Rb2NaAu2 in #71 | r²SCAN | volume per atom 36.2 Å^3/atom
Th3AsN3 in #148 | r²SCAN | volume per atom 21.8 Å^3/atom
Ti2ZnAl3 in #65 | r²SCAN | volume per atom 15.5 Å^3/atom
CuPtSbS2 in #36 | r²SCAN+rVV10 | volume per atom 18.9 Å^3/atom
AuAl31O48 in R3 | r²SCAN | volume per atom 8.6 Å^3/atom
HgCdO2 in #12 | r²SCAN | volume per atom 16.2 Å^3/atom; vs experimental value: volume = 15.04 Å³/atom (diffraction)
GaAsSe3 in Cmc21 | rev-vdW-DF2 | volume per atom 23.0 Å^3/atom
SrSbS2F in #129 | HSE06+D3 | volume per atom 20.9 Å^3/atom